In4GeS3 (I4/mmm) by LDA => density of states N(E) averaged over approximately E<sub>F</sub> ± 0.2 eV 0.256 states/eV per atom
monoclinic GaAl<sub>2</sub>InAs<sub>2</sub>Sb<sub>2</sub> (#6), +0.75% (010) biaxial strain by HSE06 => computed minimum direct band gap 0.677 eV, energy difference ΔE with respect to the unstrained lattice 1.203 meV atom⁻¹, ⟨σ<sub>∥</sub>⟩ (tension positive) 0.938 GPa
monoclinic ZrHf<sub>2</sub>SSe<sub>5</sub> (#8), +1% (001) biaxial strain by MACE-MPA-0+D3(BJ) (machine-learned potential) => energy difference ΔE with respect to the unstrained lattice 1.920 meV atom⁻¹, ⟨σ<sub>∥</sub>⟩ (tension positive) 1.263 GPa
orthorhombic Pb<sub>4</sub>GeSn<sub>3</sub> (#35) by HSE06 => computed E<sub>g</sub> 0.0 eV
LaSi2Al2 (I4/mmm), on the lattice of LaGa2Al2 by LDA => density of states N(E) averaged over approximately E<sub>F</sub> ± 0.2 eV 0.546 states/eV per atom
monoclinic MgSiN<sub>2</sub> (#8) by B3PW91 => computed E<sub>g</sub> 4.2 eV [experiment: MgSiN2 (Pna21): band gap 5.6 eV (X-ray emission and absorption)]
monoclinic Sr<sub>2</sub>GeO<sub>4</sub> (#11) by r2SCAN => first-shell ⟨d⟩ at the O site 1.762 Å
Y6Co4NiPd (I4/mmm) by PET-OMat-S (machine-learned potential) (remark: without LO-TO splitting) => highest Γ-point phonon frequency 194 1/cm
tetragonal ZnMg<sub>5</sub>O<sub>6</sub> (#123), external pressure of 4.5 GPa by r2SCAN => computed E<sub>g</sub> 3.7 eV
hexagonal NiYAs (#187) by LDA => density of states N(E) averaged over approximately E<sub>F</sub> ± 0.2 eV 0.493 states/eV per atom, ⟨v<sub>F</sub>⟩ 4.177 10⁵ m/s
Be2Zn2Se3Te (R3m) by r2SCAN => conduction-band effective mass 0.18 m_e
monoclinic CsHF (#12), ε = +1.5% along [100], all other strain components zero by r2SCAN => wavenumber of the lowest-lying optical phonon at the Brillouin zone centre (negative if imaginary) 33.92 1/cm, one-third of the trace of the high-frequency dielectric tensor 2.044, direction-averaged n(0) 1.430
trigonal Ag<sub>2</sub>Ca<sub>3</sub> (#164) by PBEsol => computed E<sub>g</sub> 0.0 eV
trigonal MgCO<sub>3</sub> (#150) by MS0 => cell volume per atom 9 Å3/atom [experiment: MgCO3 (R-3c): volume 9.31 Å³/atom (297 K, diffraction)]
tetragonal Pt<sub>2</sub>Si, +3.6% shear, axes [110] and [001] by HISS => density of states N(E) averaged over approximately E<sub>F</sub> ± 0.2 eV 0.194 states/eV per atom, ⟨v<sub>F</sub>⟩ 12.96 10⁵ m/s, energy difference ΔE with respect to the unstrained lattice 4.492 meV atom⁻¹, shear stress 2.677 GPa
orthorhombic Ga<sub>2</sub>AlMo<sub>3</sub>Sb<sub>3</sub> (#42) by HISS => computed E<sub>g</sub> 0.0 eV
trigonal ZrLiNaF<sub>6</sub> (#149) by r2SCAN => wavenumber of the lowest-lying optical phonon at the Brillouin zone centre (negative if imaginary) 97.80 1/cm, one-third of the trace of the high-frequency dielectric tensor 2.048, direction-averaged n(0) 1.431, n<sub>e</sub> − n<sub>o</sub> -0.041
rhombohedral PtRu<sub>3</sub>Lu<sub>2</sub> (#166) by PBEsol => computed E<sub>g</sub> 0.0 eV
tetragonal HgS (#136) by AM05 => computed E<sub>g</sub> 0.0 eV [experiment: HgS (α (trigonal)): band gap 2.0 eV]
AgCuAl2Se4 (I-42m) by PBEsol (remark: doubtful) => static dielectric constant κ 11
trigonal Nb<sub>2</sub>TaWC<sub>2</sub> (#156) by PET-OMAD-S (machine-learned potential) => C<sub>44</sub> 56.16 GPa, ν<sub>H</sub> 0.332, isotropic aggregate V<sub>P</sub> 5.345 km/s, polycrystalline transverse sound velocity 2.680 km/s, Debye temperature (elastic) 377.2 K
tetragonal OsLuSi<sub>3</sub> (#107) by PBEsol => cell volume per atom 17 Å3/atom
tetragonal Co<sub>3</sub>SiAl<sub>2</sub> (#123) by HSE12 (remark: doubtful) => cell volume per atom 11 Å3/atom
tetragonal LiRbCl<sub>2</sub> (#129), uniaxial [001] strain of +1.6% by PBEsol => wavenumber of the lowest-lying optical phonon at the Brillouin zone centre (negative if imaginary) 38.49 1/cm, one-third of the trace of the high-frequency dielectric tensor 2.603, direction-averaged n(0) 1.613, n<sub>e</sub> − n<sub>o</sub> -0.022